First-principles data

Cd3ZnTe3S (Pmm2), +2% uniaxial strain along [001], other dimensions held | HSE06 | average nearest-neighbor distance: 2.651 Å | shortest center-to-vertex distance in the S coordination polyhedron: 2.523 Å | distance from S to its farthest first-shell neighbor: 2.588 Å
SnO (stannous oxide) (No. 29) | r²SCAN+rVV10 | softest optical mode frequency at q = 0 (negative if unstable): 80.56 cm⁻¹
rock-salt zinc(II) oxide, [001] axis strained uniaxially by -0.75% | GGA-PBEsol | V/N: 9.7 Å³ per atom [observed: unstrained ZnO (P63mc): volume 11.90 Å³/atom (293 K, diffraction)]
La3C (R-3m) | OFR2 | formation energy: -0.13 eV atom⁻¹
SrMgAu2 (No. 123) | AM05 (remark: doubtful) | average vF: 7.021 10⁵ m/s
NaIn2Cl3 (No. 71) | r²SCAN | calculated minimum direct energy gap: 1.720 eV
Zr3SnO8 (No. 121) | GGA-PBEsol | orientationally averaged electronic relative permittivity εr,∞: 5.465 | n∞ (orientational average): 2.338 | birefringence (ne − no): -0.111
Zn5S4Se (I-4) | PET-OMAD-S (machine-learned potential) (remark: without LO-TO splitting) | highest Γ-point phonon frequency: 330 cm⁻¹
NiCu3 (No. 65) | RPA@r²SCAN | formation energy: 0.00 eV atom⁻¹
ordered CsSnBr2.5Cl0.5 (No. 26) | r²SCAN | orientationally averaged electronic relative permittivity εr,∞: 3.720 | n∞ (orientational average): 1.929
Hf2ZrNbN4 (P4mm) | PET-OMat-S (machine-learned potential) | elastic stiffness coefficient c44: 87.56 GPa | νH: 0.285 | longitudinal wave velocity of the polycrystalline aggregate: 6.326 km/s | shear sound speed (polycrystalline): 3.469 km/s | θD from elastic constants: 507.9 K
Sc2TiGa (No. 123) | optB86b-vdW | DOS near EF (about ±0.2 eV): 0.974 states/eV per atom | average vF: 2.829 10⁵ m/s
Ba3HfZrTiO9 (No. 156), under biaxial strain of -1% in the (0001) plane | PET-OMat-S+D3(BJ) (machine-learned potential) (remark: without LO-TO splitting) | highest Γ-point phonon frequency: 792 cm⁻¹
CaLuS2 (No. 123) | WC | DOS near EF (about ±0.2 eV): 0.280 states/eV per atom | average vF: 8.109 10⁵ m/s
LaMn2AlGaGe (No. 99) | LDA | DOS near EF (about ±0.2 eV): 0.776 states/eV per atom | spin polarization near the Fermi level: -63.90 % | maximum site-projected spin moment: 0.679 μ_B
VWCN (No. 156), [11-20] axis strained uniaxially by -0.8% | HSE06 | DOS near EF (about ±0.2 eV): 0.083 states/eV per atom
BiSbIn2O6 (No. 146) | HSE06 | enthalpy of mixing ΔH_mix from the R3c end members BiInO3 and SbInO3: 12.25 meV atom⁻¹
SbScF6 (No. 148) | WC | softest optical mode frequency at q = 0 (negative if unstable): 91.47 cm⁻¹
Ba8P4SO (No. 12) | HISS+SOC | calculated energy gap: 1.95 eV
V6Ge2P (No. 189) | PET-OMat-S (machine-learned potential) | elastic stiffness coefficient c44: 97.01 GPa | νH: 0.297 | longitudinal wave velocity of the polycrystalline aggregate: 6.548 km/s | shear sound speed (polycrystalline): 3.521 km/s | θD from elastic constants: 490.9 K
CdAgPO4 (I-4) | GGA-PBEsol | static k value: 8.1
ordered K0.5Rb0.5MgBi (No. 99) | PBEsol0 | calculated energy gap: 1.51 eV
ordered AlClI0.5Br1.5 (No. 1) | HSE06+D3(BJ) | bulk modulus: 21 GPa
MgSiF6 (magnesium silicofluoride) (No. 225) | HSE06+BSE | exciton binding energy (lowest direct state): 2.116 eV | index of refraction at 589 nm (excitons included): 1.389